{"formula": "TaSi2", "sg": "I4/mmm, #139", "observed": "TaSi2 (P6422): volume = 14.47 Å³/atom (diffraction)", "xc": "r2SCAN", "atomic volume [A^3/atom]": 14.5}
{"formula": "Co2B", "sg": "I4/mmm, #139", "observed": "Co2B (I4/mcm): volume = 8.85 Å³/atom (diffraction)", "xc": "PBEsol", "atomic volume [A^3/atom]": 9.1}
{"formula": "U2SbN2", "sg": "I4/mmm, #139", "observed": "volume = 18.67 Å³/atom (diffraction)", "xc": "PBEsol", "atomic volume [A^3/atom]": 17.6}
{"formula": "LaBiO4", "sg": "C2/c, #15", "xc": "r²SCAN+D3(BJ)-ATM", "atomic volume [A^3/atom]": 14.7}
{"formula": "CdHg2Se3", "sg": "Cc, #9", "xc": "PBEsol", "atomic volume [A^3/atom]": 28.6}
{"formula": "MgSn3PbSe5", "sg": "Cm, #8", "xc": "PBEsol", "atomic volume [A^3/atom]": 25.8}
{"formula": "V3Ru2Fe2", "sg": "R-3m, #166", "xc": "SevenNet-0 (machine-learned potential)", "atomic volume [A^3/atom]": 12.5}
{"formula": "Au2SnS2Te", "sg": "Cmc21, #36", "xc": "PBEsol", "atomic volume [A^3/atom]": 26.8}
{"formula": "Sc2TiO5", "sg": "Cmcm, #63", "xc": "r2SCAN", "atomic volume [A^3/atom]": 12.6}
{"formula": "Hg4S3Se", "sg": "Pmn21, #31", "xc": "PET-OMat-S (machine-learned potential)", "atomic volume [A^3/atom]": 27.9}
{"formula": "KTlSe2", "sg": "I4/mcm, #140", "xc": "WC", "atomic volume [A^3/atom]": 28.3}
{"formula": "MgZnCdHgTe4", "sg": "I-4, #82", "xc": "PBEsol", "atomic volume [A^3/atom]": 32.4}